Computed values

When Ca3AsBr3 [Pm-3m] is calculated with DFT-r2SCAN, the optical dielectric constant calculated with r2SCAN is 4.57.
We ran PBEsol, from the optical spectrum on Mo3Sb4Te2S6 [P-6m2] (wavelength: 633, thickness: 10) and found that its intraband plasma frequency is 6.53 eV.
When scandium trichloride [R-3] is calculated with r²SCAN+rVV10 with independent particles and HSE06's gap, at long wavelengths, the Δn(ω→0) in the IPA is 0.038 and the n(0) (IPA) is 1.84.
When TlHgBr3 [P4/mmm] is calculated with r²SCAN+rVV10, the total magnetic moment per atom is 0.00 μ_B/atom.
We ran r²SCAN+D4 on Bi3CdO5I [P-1] and found that its total magnetic moment per atom is 0.00 μ_B/atom.
When tetragonal double perovskite Cs2AgAuCl6 is calculated with DFT-r2SCAN (remark: or more), the effective electron mass m_n* in the direction of largest mass is 50 m0 and the highest conduction- or valence-band effective mass m* in any direction is 50 m0.
We ran r²SCAN+rVV10 on lithium niobite (LiNbO2) and found that its volume is 9.4 Å^3/atom. As measured, LiNbO2 (P63/mmc) has a volume of 9.66 Å³/atom (diffraction).
When BaLaSbSe [F-43m] is calculated with DFT-r2SCAN, the crystal density is 5.46 g/cc, the E_hull (compound itself excluded from the hull) is 77 meV/atom and the cohesive energy per atom is 4.64 eV/atom.